{"compound": "NpAcBaN4", "space_group": "I4mm, tetragonal", "method": "HSE06", "theoretical smallest direct gap [eV]": 1.63, "theoretical Eg (with SOC) [eV]": 0.85, "theoretical Eg^dir (with SOC) [eV]": 1.15}
{"compound": "GaTeSe2", "space_group": "P1, triclinic", "method": "r2SCAN+rVV10", "theoretical smallest direct gap [eV]": 0.94, "theoretical Eg (with SOC) [eV]": 0.72}
{"compound": "Ca2TaN3", "space_group": "Cmc21", "method": "r2SCAN", "theoretical smallest direct gap [eV]": 1.60, "theoretical Eg (with SOC) [eV]": 1.57}
{"compound": "C12H9MnO3S", "space_group": "P21/m, monoclinic", "method": "HSE06", "theoretical smallest direct gap [eV]": 2.68, "theoretical Eg (with SOC) [eV]": 2.68}
{"compound": "Rb3CsH4", "space_group": "I4/mmm, tetragonal", "method": "HSE06", "theoretical smallest direct gap [eV]": 3.41, "theoretical Eg (with SOC) [eV]": 3.41}
{"compound": "PbCdRbCs", "space_group": "P21/m, monoclinic", "method": "r2SCAN", "theoretical smallest direct gap [eV]": 0.43, "theoretical Eg (with SOC) [eV]": 0.36}
{"compound": "FeCuIO6", "space_group": "Pc, monoclinic", "method": "HSE06", "theoretical smallest direct gap [eV]": 2.75, "theoretical Eg (with SOC) [eV]": 2.74}
{"compound": "C8H9NOS", "space_group": "P-1, triclinic", "method": "HSE06", "theoretical smallest direct gap [eV]": 4.47, "theoretical Eg (with SOC) [eV]": 4.47}
{"compound": "Mg2Cs3Br5Cl2", "space_group": "I4/mmm, tetragonal", "method": "HSE06", "theoretical smallest direct gap [eV]": 4.89, "theoretical Eg (with SOC) [eV]": 4.54}
{"compound": "AcCN2F", "space_group": "Cmcm, orthorhombic", "method": "r2SCAN", "theoretical smallest direct gap [eV]": 3.66, "theoretical Eg (with SOC) [eV]": 3.65}
{"compound": "LaCO", "space_group": "C2/m", "method": "HSE06", "theoretical smallest direct gap [eV]": 4.42, "theoretical Eg (with SOC) [eV]": 4.43}
{"compound": "MgFeSnO4", "space_group": "Imma", "method": "HSE06", "theoretical smallest direct gap [eV]": 1.51, "theoretical Eg (with SOC) [eV]": 1.51}
{"compound": "V3CrSe6", "space_group": "P-1, triclinic", "method": "HSE06", "theoretical smallest direct gap [eV]": 0.33}
{"compound": "SnNiLaLi", "space_group": "F-43m, cubic", "method": "HSE06", "theoretical smallest direct gap [eV]": 0.98, "theoretical Eg (with SOC) [eV]": 0.55, "theoretical Eg^dir (with SOC) [eV]": 0.95}
{"compound": "SnPbAg2F8", "space_group": "P2/m, monoclinic", "method": "HSE06", "theoretical smallest direct gap [eV]": 3.85, "theoretical Eg (with SOC) [eV]": 3.59, "theoretical Eg^dir (with SOC) [eV]": 3.74}
{"compound": "LaInP2O8", "space_group": "P-3, trigonal", "method": "HSE06", "theoretical smallest direct gap [eV]": 6.57, "theoretical Eg (with SOC) [eV]": 6.21}
{"compound": "Cd2PbRb2Se4", "space_group": "C2/m, monoclinic", "method": "HSE06", "theoretical smallest direct gap [eV]": 2.61, "theoretical Eg (with SOC) [eV]": 1.98, "theoretical Eg^dir (with SOC) [eV]": 2.28}
{"compound": "Cu3(SeO3)2Cl2", "space_group": "C2/m", "method": "HSE06", "theoretical smallest direct gap [eV]": 3.43}
{"compound": "Ag2Mn2GeS6", "space_group": "C2/m", "method": "HSE06", "theoretical smallest direct gap [eV]": 1.00}
{"compound": "indium(II) telluride (InTe)", "space_group": "C2/m, monoclinic", "method": "HSE06", "theoretical smallest direct gap [eV]": 0.90, "theoretical Eg (with SOC) [eV]": 0.60, "theoretical Eg^dir (with SOC) [eV]": 0.89, "experiment": "InTe (I4/mcm): band gap 0.22 eV (polycrystal, optical absorption)"}
{"compound": "WLaB4", "space_group": "Pbam, orthorhombic", "method": "HSE06", "theoretical smallest direct gap [eV]": 0.50, "theoretical Eg (with SOC) [eV]": 0.42, "theoretical Eg^dir (with SOC) [eV]": 0.52}
{"compound": "ordered inverse spinel manganese orthotitanate", "method": "HSE06", "theoretical smallest direct gap [eV]": 2.87}
{"compound": "CuAuGa2O4", "space_group": "P-6m2", "method": "HSE06", "theoretical smallest direct gap [eV]": 2.90, "theoretical Eg (with SOC) [eV]": 1.38, "theoretical Eg^dir (with SOC) [eV]": 2.61}
{"compound": "VMg3Cl8", "space_group": "R-3m, rhombohedral", "method": "HSE06", "theoretical smallest direct gap [eV]": 4.50}